Computed values

formula & symmetry & system & functional & remark & result & experimental value \\
\hline
CdSnSeTe & P3m1 & - & r2SCAN meta-GGA & doubtful: it includes the strain energy of another functional's geometry & formation energy per atom -0.38 eV/atom & - \\
Cd$_5$S$_4$Se & I4/mmm & - & PET-OMat-S (machine-learned potential) & - & C$_{44}$ 31.72 GPa; Hill-averaged Poisson ratio 0.293; polycrystalline longitudinal sound velocity 4.345 km/s; transverse sound velocity v$_t$ of the polycrystalline aggregate 2.350 km/s; elastic-constant Debye temperature T$_D$ 281.0 K & - \\
Ga$_5$AlN$_6$ & P31m & +1.5% (0001) biaxial strain & PET-OMat-S+D3(BJ) (machine-learned potential) & - & mean atomic volume 11.6 Å³ per atom & - \\
MgZnO$_2$ & I4$_1$/amd & under uniaxial strain of +1% in the [100] direction & PET-OMAD-S (machine-learned potential) & - & mean atomic volume 9.6 Å³ per atom & - \\
SnPbSi$_2$O$_8$ & Pmmm & - & r²SCAN+rVV10 & doubtful: it includes the strain energy of another functional's geometry & formation energy per atom -2.07 eV/atom & - \\
rock-salt GeSe & Fm-3m & - & DFT (PBEsol) & - & G$_H$ 49.62 GPa; VRH-averaged elastic modulus E 119.2 GPa; C$_{11}$ 188.0 GPa; C$_{12}$ 5.77 GPa; C$_{44}$ 32.23 GPa; Hill-averaged Poisson ratio 0.201 & - \\
WMoO$_6$ & Fm-3m & - & rSCAN & doubtful & CBM effective mass 0.22 mₑ & - \\
MnBiSbTe$_4$ & - & 2D form, under an in-plane biaxial strain of +1.2% & PBE+U & - & electron affinity (EA) 4.20 eV & - \\
CsKI$_2$ & P-3m1 & - & DFT (PBE) & - & softest optical mode frequency at q = 0 (negative if unstable) 42.62 cm⁻¹; average electronic part of the relative permittivity 2.768; polarization-averaged long-wavelength refractive index 1.664; linear birefringence (e-ray index minus o-ray index) 0.018 & - \\
AlH$_3$ & R-3c & -1.6% (0001) biaxial strain & DFT (PBEsol) & - & CBM effective mass 0.32 mₑ & - \\
Cu$_3$GeO$_4$ & Cm & - & rev-vdW-DF2 & doubtful & unit-cell parameter a 5.415 angstrom; minimum first-shell distance around Ge 1.945 angstrom & - \\
NbRu$_3$O$_8$ & Cmmm & -2% (100) biaxial strain & DFT (PBE) & - & mean atomic volume 10.7 Å³ per atom & - \\
LaBrCl$_2$ & Pm & - & PBE0@PBE & - & calculated minimum direct energy gap 6.876 eV & - \\
Zr3HfO8 & P-4m2 & -2% biaxial strain in the (001) plane & DFT (PBEsol) & - & (001) out-of-plane strain 0.962 % & - \\
ZrTiSi2 & Cmmm & - & DFT (PBE) & - & formation energy per atom -0.51 eV/atom & - \\
GeO$_2$ & C222$_1$ & - & SevenNet-0 (machine-learned potential) & - & mean atomic volume 16.9 Å³ per atom & GeO2 (P42/mnm): volume = 9.26 Å³/atom (diffraction) \\
ZrGeO$_4$ & P2/c & - & rigid-ion Morse (force field) & - & softest optical mode frequency at q = 0 (negative if unstable) 95.78 cm⁻¹ & - \\
Li$_7$TaO$_6$ & R3 & - & LAK & - & calculated minimum direct energy gap 5.516 eV & - \\
SnGeSi & Imm2 & +3% uniaxial strain along [100], other dimensions held & DFT (PBEsol) & doubtful & near-Fermi-level density of states (DOS, window half-width ≈ 0.2 eV) 0.066 states/eV per atom & - \\
Ge$_3$Si$_2$C & Imm2 & - & DFT (PBE) & - & near-Fermi-level density of states (DOS, window half-width ≈ 0.2 eV) 0.084 states/eV per atom & - \\
Hf$_3$Ti$_5$N$_8$ & Pmmm & - & PET-OMAD-S (machine-learned potential) & without LO-TO splitting & top zone-centre optical mode 664 cm⁻¹ & - \\
InGaAlP$_3$ & P6$_3$mc & - & r2SCAN meta-GGA & - & bulk modulus B 80 GPa & - \\
Mg$_2$CdHg$_2$Te$_5$ & I-4m2 & -1.5% (110) biaxial strain & DFT-LDA & - & (110) out-of-plane strain 2.023 % & - \\
CuAu-I GaAlAs$_2$ & - & +2% biaxial (001) strain at constant perpendicular cell length & DFT (PBE) & - & calculated minimum direct energy gap 0.557 eV & - \\